Calculated properties

- W2Al (space group I4/mmm): SG4 average volume per atom 15.4 Å^3/atom
- A-type lanthanum sesquioxide, uniaxially strained by +1.5% along [1-100]: DFT (LDA) average volume per atom 15.6 Å^3/atom; vs experimental value: unstrained La2O3 (Ia-3): volume 18.62 Å³/atom (diffraction)
- rhombohedral GeSb2Se4 (space group No. 166), 1 GPa: rVV10 average volume per atom 26.3 Å^3/atom
- tetragonal SnAuNi2 (space group No. 139): DFT-r2SCAN average volume per atom 14.4 Å^3/atom
- trigonal Mo4S3SeTe4 (space group No. 156), -0.8% equibiaxial strain in (0001): r2SCAN+rVV10 average volume per atom 21.6 Å^3/atom
- monoclinic CuAu2 (space group No. 12): DFT-r2SCAN average volume per atom 15.6 Å^3/atom
- Ba2MgS2Br2 (space group I4/mmm): SevenNet-0 (machine-learned potential) average volume per atom 30.6 Å^3/atom
- rhombohedral TiVCN (space group No. 160), 2.5 GPa: AM05 average volume per atom 9.0 Å^3/atom
- tetragonal Ir4Nb (space group No. 87): DFT-r2SCAN average volume per atom 14.8 Å^3/atom
- CdB2TiO6 (space group R-3): revPBE0 average volume per atom 10.3 Å^3/atom
- rhombohedral Ga3GdO6 (space group No. 146): MACE-MPA-0 (machine-learned potential) average volume per atom 11.1 Å^3/atom
- FrK2F3 (space group P-3m1), -1.2% uniaxial strain along [0001]: DFT-r2SCAN average volume per atom 21.9 Å^3/atom
- trigonal GeSn2Se2Te (space group No. 156): rev-vdW-DF2 average volume per atom 28.9 Å^3/atom
- hexagonal Al3AuY3Si2 (space group No. 189): r2SCAN+SOC average volume per atom 19.7 Å^3/atom
- orthorhombic CdPb2SeTe2 (space group No. 44): DFT-PBEsol average volume per atom 29.5 Å^3/atom
- tetragonal ZnRhMg4 (space group No. 123): DFT-r2SCAN average volume per atom 17.8 Å^3/atom
- tetragonal InSc3N4 (space group No. 139): DFT-r2SCAN average volume per atom 11.8 Å^3/atom
- orthorhombic Ga2InP2Sb (space group No. 44), uniaxially strained by -1.5% along [010]: DFT (LDA) average volume per atom 23.6 Å^3/atom
- rhombohedral BaNiF6 (barium hexafluoronickelate(IV)) (space group No. 166), uniaxially strained by -1% along [1-100]: DFT-r2SCAN average volume per atom 13.4 Å^3/atom
- trigonal Al5ScN6 (space group No. 157): DFT-PBEsol average volume per atom 11.0 Å^3/atom
- tetragonal SnTiMg2 (space group No. 123): DFT-r2SCAN average volume per atom 19.7 Å^3/atom
- trigonal Ni9PtMn2 (space group No. 164): DFT-HSE06 average volume per atom 12.2 Å^3/atom
- cubic Ga2Al (space group No. 227): PET-OMAD-S (machine-learned potential) average volume per atom 18.1 Å^3/atom
- LiMgAs (space group F-43m): DFT-r2SCAN average volume per atom 19.4 Å^3/atom